Simulation summary

Crystal & Space group & System & lab value & Method & Volume [Å³/atom] \\
\hline
Ba3 O1 Se2 & P4/nmm & - & - & HSE06 hybrid DFT & 32.3 \\
Bi2 O3 & P42/nmc & - & Bi2 O3 (P-421c): volume = 16.88 Å³/atom (diffraction) & r2SCAN meta-GGA & 17.1 \\
Be2 Ca2 Si3 Sr1 Zn1 & Cmcm & - & - & DFT-LDA & 19.3 \\
Mo3 Re1 Si8 & Pm & - & - & r2SCAN meta-GGA & 14.0 \\
Mo2 Ru2 Ta1 Ti2 & Pnma & - & - & r2SCAN meta-GGA & 15.3 \\
Ba4 Cs1 Hf2 O16 Ta3 & P4/mmm & - & - & r2SCAN meta-GGA & 15.3 \\
Hf2 Li1 S4 & Fd-3m & - & - & r2SCAN+rVV10 & 20.4 \\
Al2 C2 Cr1 & I-42d & spin-unpolarized & - & r2SCAN meta-GGA & 11.0 \\
Cd1 F6 Zn2 & P42/mnm & - & - & r2SCAN meta-GGA & 12.7 \\
La1 Mo1 N3 & R3c & - & - & GGA-PBEsol & 12.7 \\
Ba1 Se3 Si1 & Pnma & - & - & r2SCAN meta-GGA & 28.2 \\
N2 Te3 Y4 & Pnnm & - & - & r2SCAN meta-GGA & 26.0 \\
Be1 Cu2 S4 Sn1 & I-4 & - & - & r2SCAN meta-GGA & 18.4 \\
Ag5 F13 Hf2 & P1 & - & - & r2SCAN+rVV10 & 14.0 \\
La3 N6 Ta2 & I4/mmm & - & volume = 15.38 Å³/atom (293 K, diffraction) & r2SCAN meta-GGA & 15.2 \\
Be3Zn5As4I4 & P1 & - & - & r2SCAN+rVV10 & 24.7 \\